First-principles data

- CaLa2SnO6 (P2_1/c): GGA-PBE ΔHf -2.74 eV atom⁻¹
- half-Heusler titanium cobalt antimonide, -1.2% biaxial strain in the (111) plane: SCAN calculated minimum vertical band gap 1.883 eV
- Hf2TiNbN4 (Pmmm), +2% biaxial strain in the (100) plane, other dimensions held: PET-OMat-S (machine-learned potential) E(ε) − E(0) 16.38 meV per atom, mean in-plane stress σ∥ (positive = tensile) 11.24 GPa
- RbAgS (I4/mmm): GGA-PBE volume per atom 37.9 Å³/atom
- InGa3Se4 (P3m1): PBE+D3(BJ) mh* (harmonic average over directions) 0.175 mₑ
- magnesium tungsten oxide (Cmcm): GGA-PBEsol (remark: without LO-TO splitting) highest phonon wavenumber at q = 0 (without LO–TO splitting) 975 cm^-1 [expt.: MgWO4 (wolframite, P2/c): highest zone-centre phonon = 916.8 cm⁻¹ (single crystal, Raman scattering)]
- TaNbO5 (P2_1/m), +2.4% uniaxial strain along [010]: GGA-PBE a-axis length 3.857 Å, cell length b 7.949 Å, lattice constant c 6.849 Å, density ρ 5.832 g/cm³, mean nearest-neighbour distance 1.951 Å, shortest bond length from O to its first coordination sphere 1.887 Å
- Sc5InAlN7 (Cm), -2.4% biaxial strain in the (001) plane, other dimensions held: revPBE calculated band gap 0.69 eV
- Ta2IrCo5 (Amm2): DFT-LDA DOS within ~0.2 eV of EF 0.874 states/eV per atom
- germanium monoselenide, atomically thin sheet, +0.75% uniaxial strain along a shortest lattice vector: GGA-PBE wavenumber of the lowest-lying optical phonon at the Brillouin zone centre (negative if imaginary) 72.65 cm^-1
- calcium tellurate (Cmcm): GGA-PBEsol K0 49 GPa
- ZrTi3Si4 (Pm), at 2 GPa: MS2 DOS within ~0.2 eV of EF 0.275 states/eV per atom
- TaAlN2 (P-3m1): DFT-LDA DOS within ~0.2 eV of EF 0.225 states/eV per atom, mean Fermi velocity ⟨vF⟩ 5.133 10⁵ m/s
- NaH4N3C3O4 (P-1), +2% uniaxial strain along [001]: PBE+D3(BJ) E(ε) − E(0) 0.830 meV per atom, uniaxial stress (tension positive) 1.522 GPa
- Pb2BiPS6 (C2/m), on the lattice of Pb2BiSbS6: RPBE (remark: doubtful) DOS within ~0.2 eV of EF 0.440 states/eV per atom
- NaBiHf2O6 (P4mm): MACE-MPA-0+D3(BJ) (machine-learned potential) wavenumber of the lowest-lying optical phonon at the Brillouin zone centre (negative if imaginary) -40.21 cm^-1